Calculated properties

| crystal | symmetry | experiment | method | remark | mean atomic volume [Å³ per atom] |
|---|---|---|---|---|---|
| Ir-Au-Zn compound Ir<sub>2</sub>AuZn<sub>3</sub> | P2/m, no. 10 | - | r²SCAN | - | 14 |
| Pb<sub>6</sub>S<sub>2</sub>TeSe<sub>3</sub> | Cm, no. 8 | - | HISS | - | 29 |
| pyrite-type PbO<sub>2</sub> | - | PbO2 (P42/mnm): volume = 13.88 Å³/atom (diffraction) | PBEsol | - | 13 |
| RbKTlFeO<sub>4</sub> | I-4, no. 82 | - | MACE-MPA-0+D3(BJ) (machine-learned potential) | not the ground state | 18 |
| Cd3Zn2SSe4 | R3m | - | r2SCAN+D4 | - | 25 |
| calcium arsenide CaAs<sub>2</sub> | Pnma, no. 62 | - | PET-OMAD-S (machine-learned potential) | - | 22 |
| calcium cadmium copper oxide CaCdCu<sub>4</sub>O<sub>6</sub> | Pmm2, no. 25 | - | PBEsol | - | 12 |
| Mg3Y2Sc | P4/mmm | - | PET-OMAD-S (machine-learned potential) | - | 25 |
| barium aluminum selenide BaAl<sub>2</sub>Se<sub>4</sub> | Cccm, no. 66 | - | PET-MAD-S 1.6 (machine-learned potential) | - | 29 |
| Ni-Al compound Ni<sub>7</sub>Al | I4/mmm, no. 139 | - | r²SCAN | - | 11 |
| La4Y4SnGe3O2 | Amm2 | - | r²SCAN | - | 25 |
| Ba6S5 | C2/m | - | PET-OMAD-S (machine-learned potential) | - | 34 |
| Cd3Hg9S10Se2 | Pm | - | PBEsol | - | 26 |
| AuBi | P63/mmc | - | PBEsol | - | 25 |
| K3In2Br5 | I4/mmm | - | HSE06 | - | 37 |
| H<sub>6</sub>SeSBr<sub>2</sub> | R3m, no. 160 | - | vdW-DF3-opt1 | doubtful: it relaxed to a cell whose proportions differ from the given one's by over 8% | 15 |
| lacunar spinel V<sub>4</sub>GaSe<sub>8</sub> | F-43m, no. 216 | volume = 20.02 Å³/atom (diffraction) | r²SCAN | - | 20 |
| Ta-Mo compound Ta<sub>5</sub>Mo | Cmmm, no. 65 | - | r²SCAN | - | 18 |
| yttrium scandium indium telluride YSc<sub>2</sub>In<sub>3</sub>Te<sub>6</sub> | C2/m, no. 12 | - | LDA | - | 29 |
| lithium niobium oxide Li<sub>3</sub>NbO<sub>4</sub> | I4/mmm, no. 139 | Li3NbO4 (C2/m): volume = 9.39 Å³/atom (20 K, diffraction) | HSE06 | - | 9 |
| SrSO<sub>2</sub> | Aea2, no. 41 | - | PBEsol | - | 16 |
| NaCoNi2O6 | C2/m | - | r2SCAN+rVV10 | - | 11 |
| iron cobalt nickel germanide Fe<sub>3</sub>CoNi<sub>2</sub>Ge<sub>3</sub> | Amm2, no. 38 | - | r2SCAN+rVV10 | - | 12 |
| indium aluminum selenide InAlSe<sub>3</sub> | R3m, no. 160 | - | rVV10 | - | 27 |